DFT results

compound, symmetry, case, lab value, functional, result
cubic Hf3TiPt4Sn4, "P-43m, No. 215", -, -, r2SCAN, shear modulus G 71 GPa; tensile modulus 183 GPa
tetragonal Nb8Mo6O7, "P4/mmm, No. 123", -, -, r2SCAN, crystallographic density D_x 8.37 g cm⁻³; E_hull (compound itself excluded from the hull) 56 meV atom⁻¹; cohesive energy 6.45 eV atom⁻¹; density of states at the Fermi level 0.33 per eV per atom
tetragonal CoPt, "I4_1/amd, No. 141", -, "CoPt (L1_0, P4/mmm): saturation magnetisation = 1.02 T; CoPt (P4/mmm): ordered moment = 1.7 μB (for Co, on a powder)", r2SCAN, highest magnetic moment on any atom 2.14 μB; μ_0M_s 1.05 T; magnitude of the spin polarization at the Fermi level 55 %; energy of the lowest non-ferromagnetic order relative to the ferromagnetic state 94 meV per magnetic atom
scheelite-type SrCrO4, -, -, -, r2SCAN, K_0 77 GPa
triclinic ZnTaNbO6, "P1, No. 1", -, -, r2SCAN, mean atomic volume 13 Å3/atom
monoclinic Al4GeSiTe2, "Cm, No. 8", -, -, r2SCAN+rVV10, crystallographic density D_x 3.70 g cm⁻³; cohesive energy 3.82 eV atom⁻¹
cubic VFe3, "Fm-3m, No. 225", -, -, r2SCAN, shear modulus G 89 GPa; tensile modulus 224 GPa
orthorhombic NaMgH3, "Pnma, No. 62", -, -, DD-RSH-CAM, theoretical E_g 6.0 eV
AlTi2AsO8, I-42d, temperature: 300, -, HSE06, "highest principal lattice thermal conductivity at 300 K from the Peierls–Boltzmann equation with the HSE06 hybrid functional 19.20 W/m-K; isotopically pure mean κ_L at 300 K (HSE06, BTE) 18.58 W/m-K; proportion of heat-carrying phonon scattering due to 4-phonon interactions at 300 K (Peierls-Boltzmann equation, HSE06 hybrid functional) 3.8 %; κ-weighted median phonon MFP (HSE06, BTE, 300 K) 87.3 nm; 300 K lattice thermal conductivity (LTC) along a from the Peierls–Boltzmann equation using HSE06 19.20 W/m-K; phononic thermal conductivity κ_ph parallel to the crystallographic b axis at 300 K from the BTE at the HSE06 level 19.20 W/m-K"
tetragonal ScTi2Os3, "P4/mmm, No. 123", -, -, PBEsol, crystallographic density D_x 13.21 g cm⁻³; E_hull (compound itself excluded from the hull) 6 meV atom⁻¹; density of states at the Fermi level 0.39 per eV per atom
HfZrNbAl, Amm2, -, -, r2SCAN, theoretical E_g 0.0 eV
tetragonal BaOs2P2, "I4/mmm, No. 139", -, -, r2SCAN, mean atomic volume 20 Å3/atom
(321) cubic Nb6InSb surface, "Pm-3, No. 200", -, -, r2SCAN, γ_surf 2.1 J/m^2
monoclinic Rb5SnP3, "P2_1/c, No. 14", -, -, HSE06, theoretical lowest direct bandgap 1.58 eV
Lu4HfO8, Cmc21, -, -, PBE0, theoretical lowest direct bandgap 6.35 eV; crystallographic density D_x 8.38 g cm⁻³; E_hull (compound itself excluded from the hull) 37 meV atom⁻¹
hexagonal SiC, "P6_3, No. 173", -, "SiC (6H, P63mc): density = 3.211 g/cm³ (300 K); SiC (cubic, F-43m): smallest direct gap = 6.0 eV (300 K)", HSE06, theoretical lowest direct bandgap 3.94 eV; crystallographic density D_x 3.13 g cm⁻³; E_hull (compound itself excluded from the hull) 90 meV atom⁻¹
body-centered tetragonal ZnO, -, temperature: 300, "ZnO (P63mc): thermal conductivity = 0.6 W/(cm K), or 60 W/(m K)", Boltzmann equation in r2SCAN, "direction-averaged lattice contribution to the thermal conductivity at 300 K from Boltzmann transport theory at the r2SCAN level 25.79 W/m-K; κ_lat along the lowest-conductivity axis (T = 300 K, BTE, r²SCAN) 24.26 W/m-K; ratio of largest to smallest principal lattice thermal conductivity at 300 K from the phonon Boltzmann equation at the r²SCAN level 1.19; mean ratio of phonon line width to phonon frequency at 300 K (DFT-BTE, r2SCAN) 1.55 %; coherence fraction κ_C/(κ_P + κ_C) at 300 K from r2SCAN BTE calculations 0.76 %"
monoclinic Fe3Ir2TeS12, "P2_1/m, No. 11", -, -, r2SCAN, magnetic moment 0.0 μB/atom
Li2CaSn2Te4, R-3m, element: Sn, -, "a learned potential, harmonic, on a structure that the potential relaxed and DFT didn't", "frequency of the softest zone-centre optic mode with a machine-learning interatomic potential (negative when imaginary) 36 1/cm; highest zone-centre mode wavenumber from an ML force field neglecting LO/TO splitting 307 1/cm; phonon ω_min over cell-doubling q (ML potential, < 0 if imaginary) 21 1/cm; largest imaginary phonon frequency from a machine-learning potential (given as negative, 0 if none) 0 1/cm; MLIP maximum phonon frequency 334 1/cm; mean phonon frequency ⟨ω⟩ (MLIP) 135 1/cm"
Nb3TeBr3Cl4, P3m1, -, -, r2SCAN+rVV10, crystallographic density D_x 4.57 g cm⁻³; E_hull (compound itself excluded from the hull) 28 meV atom⁻¹; cohesive energy 4.27 eV atom⁻¹
orthorhombic MgGe, "Cmcm, No. 63", -, -, G0W0 from r2SCAN, τ_e at 2 eV (G₀W₀) 5.8 fs; G0W0 electron inelastic scattering length at 2 eV 5.1 nm; G0W0 electron inelastic scattering length at 5 eV 1.8 nm; G0W0 hole lifetime at 2 eV 5.9 fs; G0W0 hole inelastic mean free path at 2 eV 4.3 nm
monoclinic In3S4, "C2/m, No. 12", -, In3S4 (Fd-3m): volume = 22.02 Å³/atom (diffraction), r2SCAN, mean atomic volume 24 Å3/atom
(102) tetragonal PdHgAs surface, "I4/mmm, No. 139", -, -, PBEsol, γ_surf 0.7 J/m^2
tetragonal CaFeTi2O6, "P4_2/nmc, No. 137", -, -, r2SCAN+U, K_0 208 GPa
hexagonal Ca3Y2As3, "P6_3/mcm, No. 193", -, -, r2SCAN, ΔH_f -1.2 eV atom⁻¹
Rh2B, Fm-3m, -, -, PBEsol, mean atomic volume 12 Å3/atom
Cr23C6-type Fe23B6, -, -, volume = 10.74 Å³/atom (diffraction), r2SCAN, mean atomic volume 10 Å3/atom
orthorhombic K2NaSbSeS3, "Pnma, No. 62", -, -, r2SCAN+rVV10, lowest zone-center optical phonon frequency 13 1/cm; frequency of the highest optical mode at the Γ point (LO–TO splitting included) 398 1/cm; average polar-mode frequency ⟨ω⟩ 94 1/cm
(30-32) hexagonal Sc3B5C surface, "P-62m, No. 189", -, -, r2SCAN, γ_surf 2.6 J/m^2
orthorhombic MgMoO4, "Pna2_1, No. 33", -, -, r2SCAN+U, K_0 58 GPa
ZnGaGeN3, C2221, -, -, r2SCAN, mean atomic volume 11 Å3/atom
hexagonal Hf3BSe2, "P6_3/mmc, No. 194", -, -, r2SCAN, electrical resistivity of a square nanowire 8 nm wide at 300 K (r2SCAN) 27.6 micro-ohm cm